{"formula": "zinc-blende CdSe", "sg": "#216", "xc": "SevenNet-0 (machine-learned potential)", "volume per atom [Å^3/atom]": 30.0, "expt.": "CdSe (P63mc): volume 28.05 Å³/atom (diffraction)"}
{"formula": "beta-Mg2Si (111)", "case": "film 11.0 angstroms in thickness", "xc": "HSE06@PBE", "calculated energy gap [eV]": 1.00, "expt.": "bulk Mg2Si (antifluorite, Fm-3m): band gap 0.77 eV (0 K)"}